Calculated properties

With r2SCAN, we obtain for Mo 3d in β-MoSi2 (P6_222) (reference: molybdenum, in space group 229) a binding energy EB (E_VBM = 0) of 227.94 eV, a shift in binding energy of 0.04 eV, an initial-state CLS of -0.11 eV and a relaxation contribution to the binding energy shift of 0.14 eV.

With r2SCAN, we obtain for clinoenstatite (MgSiO3) (P21/c) a high-frequency edge of the phonon DOS of 1155 1/cm, a zone-center wavenumber νLO of the highest longitudinal mode of 1155 1/cm, an arithmetic mean of the phonon frequencies of 500 1/cm, a Debye temperature θD from the average phonon frequency of 959 K, a largest gap in the phonon spectrum of 92 1/cm and a vibrational energy at 0 K of 93.0 meV/atom. When MgSiO3 (Pbca) is measured, the Debye temperature is 732 K (single crystal, from elastic constants, mean sound speed from measured single-crystal elastic constants).

Calculations on Na2TiO3 (C2/c) with r2SCAN yield an energy above the hull (EAH) of 0.0 meV/atom, a crystal binding energy relative to isolated atoms of 5.22 eV/atom and a density ρ of 2.96 g cm⁻³. When Na2TiO3 (phase not stated) is measured, the density is 3.19 g/cm³.

Calculations on LaHfSbO6 (P312) (at 600 K) with r2SCAN yield a frequency at 50% cumulative lattice thermal conductivity for 100 nm grains of 66 1/cm and a frequency at 90% cumulative lattice thermal conductivity for 100 nm grains of 250 1/cm.